Calculated properties

* monoclinic SiMnSe₄ (#12), -0.5% isotropic strain within the (100) plane: r2SCAN+rVV10 average volume per atom 21.4 Å^3/atom
* rhombohedral YHfN₂ (#166): GGA-PBEsol formation enthalpy -2.00 eV atom⁻¹
* rhombohedral InGa₂B₂Bi₅ (#160): GGA-PBEsol formation enthalpy 0.50 eV atom⁻¹
* triclinic C₇H₃ClN₂O₂ (#2): r2SCAN+D3(BJ) calculated electronic band gap 2.88 eV
* Ba2Lu2O5 (P4/mmm): HSE formation enthalpy -3.14 eV atom⁻¹
* monoclinic GaAlSb₂ (#8): DFT-LDA calculated lowest direct bandgap 0.285 eV
* tetragonal SrZnBiSb (#139): r²SCAN bulk modulus 40 GPa
* BaSr2Hg4 (Immm), -1.5% biaxial strain in the (001) plane: MS-B86bl electronic density of states near the Fermi level (within about 0.2 eV) 0.763 states/eV per atom
* monoclinic CsHN₂MoO₉ (#14): GGA-PBEsol average volume per atom 16.6 Å^3/atom
* rhombohedral V₈Ga₄BC₃ (#160), -0.8% isotropic strain within the (0001) plane: GGA-PBEsol electronic density of states near the Fermi level (within about 0.4 eV) 0.506 states/eV per atom, strain-induced change in total energy 1.798 meV atom⁻¹, mean in-plane normal stress in the tension-positive convention -2.841 GPa
* tetragonal Li₂ZnSiS₄ (#82): PET-MAD-S 1.6 (machine-learned potential) bulk modulus 47 GPa
* hexagonal MgZr₈ (#191): v2-sregTM electronic density of states near the Fermi level (within about 0.2 eV) 0.904 states/eV per atom
* cubic Mn₂Co₂₁B₆ (#225): r²SCAN (remark: doubtful) average volume per atom 9.7 Å^3/atom
* rhombohedral Ti₂Co₃Sn₂ (#160): GGA-PBEsol average volume per atom 14.7 Å^3/atom
* rhombohedral ScSiO (#166): TM formation enthalpy -2.15 eV atom⁻¹
* CaInAlSe4 (I-4), -2% biaxial strain in the (100) plane: SevenNet-l3i5+D3(BJ) (machine-learned potential) average volume per atom 27.1 Å^3/atom
* cubic TaNi₇ (#225): BLYP (remark: doubtful: it includes the strain energy of another functional's geometry) formation enthalpy -0.07 eV atom⁻¹
* tetragonal MgCo₄Zn₃ (#123): LDA (VWN) electronic density of states near the Fermi level (within about 0.2 eV) 1.473 states/eV per atom, spin polarization around the Fermi energy -75.39 %, largest single-site spin moment (m_max) 1.273 μ_B
* monoclinic Cd₃Be₂STe₄ (#8), +4.5% [010]/[100] shear strain: r²SCAN average electron effective mass 0.17 m_0
* Hf3TiCu6 (Amm2): PET-OMat-S (machine-learned potential) formation enthalpy -0.11 eV atom⁻¹
* triclinic C₄H₅BrClN₃ (#2), +4.5% biaxial (001) strain at constant perpendicular cell length: HSE06+D3 avg. NN distance r_NN 1.237 Å, shortest Br–neighbor distance in the first coordination shell 1.870 Å, longest Br–neighbour distance in the first coordination sphere 1.870 Å
* monoclinic Zn₄Sn₃SiAs₈ (#5): PET-OMAD-S (machine-learned potential) minimum optical phonon frequency ω_min at the Γ point (imaginary modes negative) 43.27 cm-1
* tetragonal RbInHf₂O₆ (#123): MACE-MPA-0 (machine-learned potential) formation enthalpy -2.72 eV atom⁻¹
* orthorhombic Ta₆MoW₄Ni (#44): MACE-MPA-0 (machine-learned potential) formation enthalpy -0.10 eV atom⁻¹
* triclinic C₅H₄N₂O₃S₂ (#2), 0.5 GPa: HSE12s calculated electronic band gap 3.01 eV
* triclinic C₃₄H₄₄ (#2), 1 GPa: r2SCAN+D3(BJ) average volume per atom 7.6 Å^3/atom; vs expt.: C34H44 (P-1) at ambient pressure: volume = 8.63 Å³/atom (223 K, diffraction)
* monoclinic ScGa₂AlN₄ (#6), +2.25% [100]/[010] shear strain: r2SCAN0 calculated lowest direct bandgap 4.983 eV
* monoclinic Ga₆TeSSe (#8): GGA-PBEsol mean first-shell distance ⟨R⟩ for the Ga site 2.919 Å
* hexagonal ZrRhGa (#187): vdW-DF-cx average volume per atom 16.5 Å^3/atom
* cubic Laves phase NbCo₂: GGA-PBEsol average volume per atom 12.2 Å^3/atom; vs expt.: volume = 12.95 Å³/atom (diffraction)
* Nb5Pb (Cmmm): DFT-LDA electronic density of states near the Fermi level (within about 0.2 eV) 0.867 states/eV per atom
* tetragonal TaNbCo₅Ni (#123): PET-OMat-S (machine-learned potential) (remark: without LO-TO splitting) top zone-centre optical mode 245 cm-1